{"compound": "cubic NbMnSb", "space_group": "F-43m, #216", "method": "r2SCAN", "cell volume per atom [Å3/atom]": 18.8}
{"compound": "tetragonal CaMg8Zn4", "space_group": "I4/mmm, #139", "method": "r2SCAN", "cell volume per atom [Å3/atom]": 20.2}
{"compound": "monoclinic TlCuGaF6", "space_group": "C2, #5", "method": "r²SCAN+U", "cell volume per atom [Å3/atom]": 16.1}
{"compound": "monoclinic NaTa(AsO4)2", "space_group": "C2/m, #12", "method": "r2SCAN", "cell volume per atom [Å3/atom]": 14.0}
{"compound": "orthorhombic Sc11In9Ga4", "space_group": "Cmmm, #65", "method": "r2SCAN", "cell volume per atom [Å3/atom]": 21.2}
{"compound": "orthorhombic Ba3B2N4 (barium nitridoborate)", "space_group": "Immm, #71", "method": "r2SCAN", "cell volume per atom [Å3/atom]": 19.0, "experiment": "Ba3B2N4 (P212121): volume 19.25 Å³/atom (diffraction)"}
{"compound": "Mg2Pd6H", "space_group": "Fm-3m", "method": "r2SCAN", "cell volume per atom [Å3/atom]": 13.8}
{"compound": "monoclinic La2NiAu", "space_group": "P21/m, #11", "method": "r2SCAN", "cell volume per atom [Å3/atom]": 25.5}
{"compound": "hexagonal V4GeSiC2", "space_group": "P-6m2, #187", "method": "r2SCAN", "cell volume per atom [Å3/atom]": 11.4}
{"compound": "Y3Bi2Sb", "space_group": "P-3m1", "method": "r²SCAN+rVV10", "cell volume per atom [Å3/atom]": 30.6}
{"compound": "VCo6Zn5", "space_group": "Cmmm", "method": "r2SCAN", "cell volume per atom [Å3/atom]": 11.7}
{"compound": "ScNi2Ge2Si", "space_group": "I4/mmm", "method": "r2SCAN", "cell volume per atom [Å3/atom]": 15.0}
{"compound": "tetragonal ScNbGe", "space_group": "P4/nmm, #129", "method": "r2SCAN", "cell volume per atom [Å3/atom]": 19.0}
{"compound": "tetragonal Rb2AgPuCl6", "space_group": "I4/m, #87", "method": "r²SCAN+U", "cell volume per atom [Å3/atom]": 30.5}
{"compound": "orthorhombic In3Ga2Sn3", "space_group": "Immm, #71", "method": "r2SCAN", "cell volume per atom [Å3/atom]": 24.6}
{"compound": "tetragonal Zr2Cu2GeSiAs2", "space_group": "P-4m2, #115", "method": "r2SCAN", "cell volume per atom [Å3/atom]": 16.4}
{"compound": "NaCu2NiCl6", "space_group": "P-1", "method": "r²SCAN+U", "cell volume per atom [Å3/atom]": 21.6}
{"compound": "triclinic C2H9B3Cl2N4", "space_group": "P-1, #2", "method": "r²SCAN+rVV10", "cell volume per atom [Å3/atom]": 10.5, "experiment": "volume 11.32 Å³/atom (173 K, diffraction)"}
{"compound": "orthorhombic Sn3Te2S", "space_group": "Immm, #71", "method": "r²SCAN+rVV10", "cell volume per atom [Å3/atom]": 29.1}
{"compound": "Rh2MnGa", "space_group": "Fm-3m", "method": "r2SCAN", "cell volume per atom [Å3/atom]": 13.7}
{"compound": "monoclinic Sb3SeCl7", "space_group": "Cm, #8", "method": "r²SCAN+rVV10", "cell volume per atom [Å3/atom]": 31.0}
{"compound": "tetragonal Ni5ZnGa4", "space_group": "P4/mmm, #123", "method": "r2SCAN", "cell volume per atom [Å3/atom]": 11.8}
{"compound": "orthorhombic Ba2IrPtSn4", "space_group": "Amm2, #38", "method": "r2SCAN", "cell volume per atom [Å3/atom]": 27.1}
{"compound": "hexagonal Y4C2BiS", "space_group": "P-6m2, #187", "method": "r2SCAN", "cell volume per atom [Å3/atom]": 21.0}
{"compound": "monoclinic EuMnOTe2", "space_group": "C2/m, #12", "method": "r2SCAN", "cell volume per atom [Å3/atom]": 22.5}
{"compound": "SrMg2ZnSi", "space_group": "I4mm", "method": "r2SCAN", "cell volume per atom [Å3/atom]": 23.1}
{"compound": "Eu2Pt3CuSi4", "space_group": "P-4m2", "method": "r2SCAN", "cell volume per atom [Å3/atom]": 17.6}
{"compound": "HfIr2Zn", "space_group": "P4/mmm", "method": "r2SCAN", "cell volume per atom [Å3/atom]": 15.4}
{"compound": "orthorhombic Ti3Nb2Mo3", "space_group": "Immm, #71", "method": "r2SCAN", "cell volume per atom [Å3/atom]": 16.4}
{"compound": "trigonal KMgPuBr6", "space_group": "P-31c, #163", "method": "r²SCAN+rVV10", "cell volume per atom [Å3/atom]": 34.0}
{"compound": "monoclinic BaSr3", "space_group": "P2/m, #10", "method": "r2SCAN", "cell volume per atom [Å3/atom]": 59.2}
{"compound": "triclinic Li4FeN2 (lithium nitridoferrate(II))", "space_group": "P-1, #2", "method": "r2SCAN", "cell volume per atom [Å3/atom]": 12.0}